Calculated properties

## A15 V3Sn [Pm-3n], -3.6% uniaxial strain along [111], other dimensions held
LDA results
computed energy gap: 0.00 eV
expt.: unstrained V3Sn (Pm-3n): band gap 0 eV (a metal, no gap)